DFT results

Task: estimate the GGA-PBEsol result for B3 magnesium selenide (-1.2% (111) biaxial strain) (remark: without LO-TO splitting).
Answer: highest phonon wavenumber at q = 0 (without LO–TO splitting) 277 cm⁻¹

Q: What does PET-OMat-S (machine-learned potential) give for ZnCoLa (space group P$\bar{6}$m2, #187) (remark: without LO-TO splitting)?
A: The highest phonon wavenumber at q = 0 (without LO–TO splitting) is 210 cm⁻¹.

Q: What does GGA-PBEsol give for TiNb$_2$Mg (space group P4/mmm, #123) (remark: without LO-TO splitting)?
A: The highest phonon wavenumber at q = 0 (without LO–TO splitting) is 243 cm⁻¹.

Q: What does r²SCAN give for In3BN2P2 (space group P-4m2) (remark: without LO-TO splitting)?
A: The highest phonon wavenumber at q = 0 (without LO–TO splitting) is 645 cm⁻¹.

Task: estimate the PET-OMat-S (machine-learned potential) result for CoFe$_4$Cr (space group F$\bar{4}$3m, #216) (constrained to the CrFe$_4$Pd lattice) (remark: without LO-TO splitting).
Answer: highest phonon wavenumber at q = 0 (without LO–TO splitting) 391 cm⁻¹

Q: What does GGA-PBEsol give for Tl2Ga2AlSb5 (space group R3m) (remark: without LO-TO splitting)?
A: The highest phonon wavenumber at q = 0 (without LO–TO splitting) is 304 cm⁻¹.

Task: estimate the GGA-PBEsol result for tellurium (space group P3$_1$21, #152) (+1.5% shear, axes [0001] and [1$\bar{1}$00]) (remark: doubtful: it relaxed to a cell whose proportions differ from the given one's by over 8%; without LO-TO splitting).
Answer: highest phonon wavenumber at q = 0 (without LO–TO splitting) 127 cm⁻¹
Experiment gives unstrained Te (P3221) a highest zone-centre phonon of 142 cm⁻¹ (Raman).

Task: estimate the r²SCAN result for CdHe$_2$HfF$_6$ (space group Fm$\bar{3}$m, #225) (constrained to the CdHe$_2$TiF$_6$ lattice) (remark: without LO-TO splitting).
Answer: highest phonon wavenumber at q = 0 (without LO–TO splitting) 749 cm⁻¹

Q: What does GGA-PBEsol give for Al$_4$NP$_3$ (space group P3m1, #156) (remark: without LO-TO splitting)?
A: The highest phonon wavenumber at q = 0 (without LO–TO splitting) is 691 cm⁻¹.

Task: estimate the SevenNet-0 (machine-learned potential) result for Sr3ZnO (space group Pm-3m) (remark: without LO-TO splitting).
Answer: highest phonon wavenumber at q = 0 (without LO–TO splitting) 195 cm⁻¹

Q: What does PET-OMAD-S (machine-learned potential) give for NiZr$_3$O (space group Cmcm, #63) (-0.75% (010) biaxial strain) (remark: without LO-TO splitting)?
A: The highest phonon wavenumber at q = 0 (without LO–TO splitting) is 451 cm⁻¹.

Q: What does HISS give for VTiSiC3 (space group P3m1) (remark: without LO-TO splitting)?
A: The highest phonon wavenumber at q = 0 (without LO–TO splitting) is 835 cm⁻¹.

Q: What does GGA-PBEsol give for Cd$_3$PBrI$_2$ (space group Pm, #6) (under uniaxial strain of +1.5% in the [010] direction) (remark: without LO-TO splitting)?
A: The highest phonon wavenumber at q = 0 (without LO–TO splitting) is 344 cm⁻¹.

Task: estimate the r²SCAN result for columbium (space group Fd$\bar{3}$m, #227) (remark: without LO-TO splitting).
Answer: highest phonon wavenumber at q = 0 (without LO–TO splitting) 343 cm⁻¹

Q: What does GGA-PBEsol give for indium(II) sulfide (space group Pnnm, #58) (+1% (100) biaxial strain) (remark: without LO-TO splitting)?
A: The highest phonon wavenumber at q = 0 (without LO–TO splitting) is 313 cm⁻¹.
When unstrained InS (Pnnm) is measured, the highest zone-centre phonon is 317.6 cm⁻¹ (single crystal, 300 K, Raman scattering).

Q: What does HSE give for Al$_4$AgNiIr$_2$ (space group Cmmm, #65) (remark: without LO-TO splitting)?
A: The highest phonon wavenumber at q = 0 (without LO–TO splitting) is 407 cm⁻¹.